First-principles data

| formula | functional | B_0 [GPa] | expt. |
|---|---|---|---|
| reedmergnerite (NaSi₃BO₈) | optB88-vdW, Reuss's bound, as under hydrostatic pressure | 71 | bulk modulus = 68.7 GPa (triclinic feldspar, B ordered in T1o, high-pressure powder X-ray diffraction) |